Calculated properties

AsIn6N4P (space group P3m1, no. 156), biaxial ε∥ = -2%, (0001) plane
functional: PET-OMAD-S (machine-learned potential)
volume: 18.3 Å³/atom

Ag4C4N4STe3 (space group Pm, no. 6), +4.5% biaxial (001) strain at constant perpendicular cell length
functional: hybrid DFT (HSE06)
theoretical band gap: 2.66 eV

CuPt4Ni3 intermetallic (space group I4/mmm, no. 139)
functional: DFT-PBEsol
net magnetic moment: 0.39 μB/atom

BrH3LiN (space group P21, no. 4)
functional: DFT (r2SCAN)
mean electron effective mass: 0.43 m_e

Gd3YCd12 intermetallic (space group P-6m2, no. 187)
functional: hybrid DFT (HSE06)
density of states within about 0.4 eV of the Fermi level: 0.429 states/eV per atom
spin polarisation near the Fermi level: -6.59 %
largest spin moment on one atom: 7.270 μB

ordered Hf0.5Ti0.5O2 (space group Cmmm, no. 65)
functional: DFT-PBEsol
formation energy: -3.36 eV/atom
experiment: HfTiO4 (orthorhombic alpha-PbO2 type, disordered, Pbcn): formation enthalpy = -2034 kJ/mol (powder, 298 K, oxide-melt solution calorimetry with tabulated oxide enthalpies)

CdGeRb4SnZn (space group Cm, no. 8)
functional: MACE-MPA-0 (machine-learned potential)
volume: 39.3 Å³/atom

AuPd5 intermetallic (space group C2/m, no. 12), at 16 GPa
functional: PET-OMat-S (machine-learned potential)
volume: 14.5 Å³/atom

STO (space group I4/m, no. 87), biaxial ε∥ = +2%, (001) plane
functional: DFT-PBEsol
lattice constant a: 12.46 Å
lattice constant c: 3.683 Å
density: 4.266 g/cm³
mean distance to the nearest neighbour: 1.936 Å
shortest distance from Ti to its first shell of neighbours: 1.795 Å
longest distance from Ti to its first shell of neighbours: 1.923 Å
experiment: unstrained SrTiO3 (isometric, Pm-3m): density = 5.13 g/cm³ (single crystal)

CrPt5 intermetallic (space group P4/mmm, no. 123)
functional: DFT (r2SCAN)
density of states within about 0.2 eV of the Fermi level: 1.084 states/eV per atom
spin polarisation near the Fermi level: 40.89 %
largest spin moment on one atom: 2.909 μB

La2P2SSc4 (space group Cm, no. 8)
functional: DFT (LDA)
remark: doubtful: it includes the strain energy of another functional's geometry
formation energy: -1.15 eV/atom

MnS3Se3Sn2 (space group Cm, no. 8), biaxial ε∥ = +1%, (001) plane
functional: hybrid DFT (HSE06)
net magnetic moment: 0.33 μB/atom